{"formula": "Cd2Zn3O5", "sg": "R3m", "xc": "DFT (PBE)", "lattice constant a [Å]": 3.390, "length of lattice vector c [Å]": 42.59, "density ρ [g/cm3]": 5.887, "average nearest-neighbour interatomic distance [Å]": 2.051}
{"formula": "rhombohedral GeSi6C7", "sg": "R3m", "case": "P = 4.5 GPa", "xc": "rev-vdW-DF2", "lattice constant a [Å]": 2.810, "length of lattice vector c [Å]": 65.86, "density ρ [g/cm3]": 3.596, "average nearest-neighbour interatomic distance [Å]": 1.775, "shortest Si–X distance (X in the first shell) [Å]": 1.780, "longest Si–X distance (X = first-shell neighbor) [Å]": 2.366}
{"formula": "BaZn2As2", "sg": "Pnma", "case": "-1.5% uniaxial strain along [100]", "xc": "DFT-LDA", "lattice constant a [Å]": 9.588, "unit-cell parameter b [Å]": 4.204, "length of lattice vector c [Å]": 10.69, "density ρ [g/cm3]": 6.440, "average nearest-neighbour interatomic distance [Å]": 2.608, "shortest As–X distance (X in the first shell) [Å]": 2.448, "measured": "BaZn2As2 (Pnma): a = 10.01, b = 4.246, c = 10.91 Å (diffraction, on the paper's own axes)"}
{"formula": "hexagonal Mo3WSe8", "sg": "P-6m2", "case": "+1% (0001) biaxial strain", "xc": "rev-vdW-DF2", "lattice constant a [Å]": 3.336, "length of lattice vector c [Å]": 25.96, "density ρ [g/cm3]": 7.327, "average nearest-neighbour interatomic distance [Å]": 2.548, "shortest Mo–X distance (X in the first shell) [Å]": 2.546, "longest Mo–X distance (X = first-shell neighbor) [Å]": 2.546}
{"formula": "hexagonal SnAl", "sg": "P-6m2", "case": "under uniaxial strain of -4.5% in the [0001] direction", "xc": "DFT (PBE)", "lattice constant a [Å]": 4.319, "length of lattice vector c [Å]": 3.074, "density ρ [g/cm3]": 4.872, "average nearest-neighbour interatomic distance [Å]": 2.929, "shortest Al–X distance (X in the first shell) [Å]": 2.929, "longest Al–X distance (X = first-shell neighbor) [Å]": 3.074}
{"formula": "orthorhombic Ni5Co3B4", "sg": "Amm2", "case": "-3% (001) biaxial strain", "xc": "DFT (PBE)", "lattice constant a [Å]": 4.108, "unit-cell parameter b [Å]": 6.818, "length of lattice vector c [Å]": 7.231, "density ρ [g/cm3]": 8.419, "average nearest-neighbour interatomic distance [Å]": 2.057, "shortest B–X distance (X in the first shell) [Å]": 1.938}
{"formula": "monoclinic NbNiCa2O6", "sg": "P2_1/m", "xc": "PBE+U", "lattice constant a [Å]": 5.461, "unit-cell parameter b [Å]": 7.764, "length of lattice vector c [Å]": 5.635, "angle between the a and c axes of the conventional cell [°]": 90.30}
{"formula": "Sn3Bi2", "sg": "Pn-3m", "case": "at 0.5 GPa", "xc": "DFT (PBEsol)", "lattice constant a [Å]": 7.174, "density ρ [g/cm3]": 6.962, "average nearest-neighbour interatomic distance [Å]": 3.107, "shortest Bi–X distance (X in the first shell) [Å]": 3.107, "longest Bi–X distance (X = first-shell neighbor) [Å]": 3.107, "volumetric change [%]": -1.274}
{"formula": "monoclinic HfMg4SiO8", "sg": "C2/m", "case": "P = 16 GPa", "xc": "r2SCAN meta-GGA", "lattice constant a [Å]": 10.01, "unit-cell parameter b [Å]": 5.728, "length of lattice vector c [Å]": 5.833, "density ρ [g/cm3]": 5.242, "average nearest-neighbour interatomic distance [Å]": 1.856, "shortest Si–X distance (X in the first shell) [Å]": 1.767}
{"formula": "hexagonal MoWS2Te2", "sg": "P-6m2", "xc": "PBE+D3(BJ)", "lattice constant a [Å]": 3.312, "length of lattice vector c [Å]": 12.85, "density ρ [g/cm3]": 8.149, "average nearest-neighbour interatomic distance [Å]": 2.569}
{"formula": "trigonal Sn3SeTe2", "sg": "P-3m1", "case": "P = 1 GPa", "xc": "DFT (PBE)", "lattice constant a [Å]": 4.419, "length of lattice vector c [Å]": 10.80, "density ρ [g/cm3]": 6.277, "average nearest-neighbour interatomic distance [Å]": 3.100}
{"formula": "monoclinic Ni5PtFe4", "sg": "P2/m", "xc": "DFT (PBEsol)", "lattice constant a [Å]": 6.141, "unit-cell parameter b [Å]": 2.538, "length of lattice vector c [Å]": 7.545, "density ρ [g/cm3]": 10.45, "average nearest-neighbour interatomic distance [Å]": 2.462, "angle between the a and c axes of the conventional cell [°]": 105.9}
{"formula": "TiPtNi2Si8", "sg": "Cmmm", "xc": "DFT (PBEsol)", "lattice constant a [Å]": 7.296, "unit-cell parameter b [Å]": 12.83, "length of lattice vector c [Å]": 3.717, "density ρ [g/cm3]": 5.583, "average nearest-neighbour interatomic distance [Å]": 2.368}
{"formula": "trigonal FeCu5Se6", "sg": "P3m1", "case": "-3% (0001) biaxial strain", "xc": "DFT (PBEsol)", "lattice constant a [Å]": 3.723, "length of lattice vector c [Å]": 18.22, "density ρ [g/cm3]": 6.436, "average nearest-neighbour interatomic distance [Å]": 2.316, "shortest Se–X distance (X in the first shell) [Å]": 2.260, "longest Se–X distance (X = first-shell neighbor) [Å]": 2.496}
{"formula": "monoclinic I2O5", "sg": "P2_1/c", "xc": "r2SCAN meta-GGA", "lattice constant a [Å]": 11.04, "unit-cell parameter b [Å]": 5.068, "length of lattice vector c [Å]": 8.229, "density ρ [g/cm3]": 5.045, "average nearest-neighbour interatomic distance [Å]": 1.816, "angle between the a and c axes of the conventional cell [°]": 107.3, "measured": "a = 11.036, b = 5.063, c = 8.135 Å (diffraction, on the paper's own axes), density = 4.98 g/cm³ (298 K)"}
{"formula": "monoclinic Li6F5Br", "sg": "P2/m", "case": "P = 4 GPa", "xc": "DFT (PBE)", "lattice constant a [Å]": 5.821, "unit-cell parameter b [Å]": 3.006, "length of lattice vector c [Å]": 7.119, "density ρ [g/cm3]": 2.898, "average nearest-neighbour interatomic distance [Å]": 1.989, "shortest Li–X distance (X in the first shell) [Å]": 1.848}